First-principles data

CrB-type AlHf by r2SCAN -> a 3.2501 angstrom, unit cell dimension b 10.820 angstrom, lattice parameter c 4.2713 angstrom; vs expt.: a = 3.253, b = 10.831, c = 4.282 Å (quoted from Edshammar, on the paper's own axes)
Au5Sn (R32), r2SCAN structure by r2SCAN + spin-orbit coupling -> ballistic conductance per unit area across the (0001) plane 0.461 ×10¹⁵ S/m², ballistic conductance per unit area across the (101̄0) plane 0.626 ×10¹⁵ S/m², ballistic conductance per unit area across the (112̄0) plane 0.621 ×10¹⁵ S/m², ballistic conductance per unit area across the (101̄1) plane 0.601 ×10¹⁵ S/m²
isolated neutral In–Sn diatomic system, lowest electronic state found, the interaction energy over the bare nuclei's repulsion by scalar-relativistic r2SCAN (remark: not checked against measurements) -> interatomic screening function at 2.4 Å separation -9.83e-05
hydroxylated monoclinic ZrO₂(1̄11) surface (4.5 bridging OH/nm²), surface O atom (bonded to 3 Zr, and to Hf of the adsorbate; 0.7 Å below the adsorbate-free surface's top heavy atom) beside intact adsorbed HfCl4, coverage 0.75 per nm² by HSE06 ΔSCF on r2SCAN+rVV10 geometries (remark: its lab check passed, but had no case like this; a bond of the surface opens) -> O 1s binding energy (referenced to the vacuum level of the adsorbate-free surface, calibrated to one measured line) 535.00 eV, O 1s relative binding energy (substrate line set to zero) 0.37 eV
the gas-phase reaction SiCl3(CH2CH2CH3) + Si(CH3)(OSiH3)3 → SiCl2(CH3)(CH2CH2CH3) + SiCl(OSiH3)3, second reactant: a molecular model of a methyl; surface modeled: a low-k organosilicate by ωB97X-D3(BJ) -> bond length r(Si–Cl) (reactant 1, reacting bond) 2.04 angstrom, first-reactant Mayer bond order for the Si–Cl bond that undergoes reaction 1.20, atomic charge of Si in the first reactant from Hirshfeld population analysis 0.36 e, separation between the Si and C atoms of the second reactant's reacting bond 1.84 angstrom, MBO of the reacting Si–C bond in reactant 2 1.22, partial atomic charge (Hirshfeld) on the reacting silicon of the second reactant 0.57 e
a rearranged form of amorphous Al2O3 with F, after adsorbing 7.2 HF per nm², 1.11 nm² cell by r2SCAN+rVV10 (remark: a rebuilt layer, which a real surface needn't reach; from a provisional projection; one patch of a glass that a learned potential made) -> mean ICOHP for H-O pairs where the added H binds to 1 O -9.10 eV, ICOBI bond index of the H–O bonds, averaged over added H with O coordination number 1 0.74
the aqueous oxidation of the Si-H bond of SiH(SiH3)2-H (a cluster model of silicon) by HO2⁻, no further explicit waters, etchant at 1 mol/L by PBE0-D3(BJ)/SMD//B3LYP-D4 (remark: this method missed its lab check; with so few waters the separated reactants lie too high, so the etchant seems too reactive) -> complexation free energy at 25 °C (reactant complex minus separated reactants) 24.4 kJ/mol, relative Gibbs energy of the post-reaction complex (25 °C, separated reactants as zero) -424.3 kJ/mol
dissociation of adsorbed IrH(PF₃)₄ into adsorbed Ir(PF₃)₄ and H on the Al/Ir-terminated IrAl(110) surface by r2SCAN+rVV10//rev-vdW-DF2 (remark: this method puts whole depositions too far uphill) -> energy change of the surface reaction, each species adsorbed on its own -1.56 eV
gas-phase reaction ZnH2 + H2S → ZnH(SH) + H2 by transition-state theory on r2SCAN-D4//PBE0-D3(BJ) (remark: not checked against measurements; the barrier from the reactants' complex may be much higher) -> log10(k_obs/s⁻¹) under pseudo-first-order conditions, 100 Pa co-reactant, 200 °C -0.1, log10(k_obs/s⁻¹) under pseudo-first-order conditions, 100 Pa co-reactant, 300 °C 0.7, log10(k_obs/s⁻¹) under pseudo-first-order conditions, 100 Pa co-reactant, 400 °C 1.3
Si₂N₂O (Cmc2₁), H at an interstitial site, charge -1, atom: N with 3 Si at 1.69 to 1.98 Å, 3.5 Å from the defect by HSE06 ΔSCF on r2SCAN geometries (remark: such values missed their lab check) -> E_B(N 1s) − E_B(N 1s, perfect crystal) -1.68 eV
Cs adatom on free-standing 1L 1H-TaS₂ with one V_Ta point defect, where it lands, in a periodic sheet of 47 atoms by rev-vdW-DF2 -> E_vac − E_F on the atom's side 4.27 eV
α-GeTe (R3m), O on Te's site, with the pure elements as reservoirs by r2SCAN+rVV10 with HSE06 band edges (remark: not checked against measurements) -> midgap formation energy -1.02 eV, stable charge state q at midgap E_F 0.00 e